Calculated properties

Q: What does r2SCAN+D3 give for vaesite (nickel disulfide)?
A: The Ni spin moment is 1.27 μ_B.
In the lab, it shows an ordered moment of 1.17 μB (for Ni, 4.2 K, neutron powder diffraction).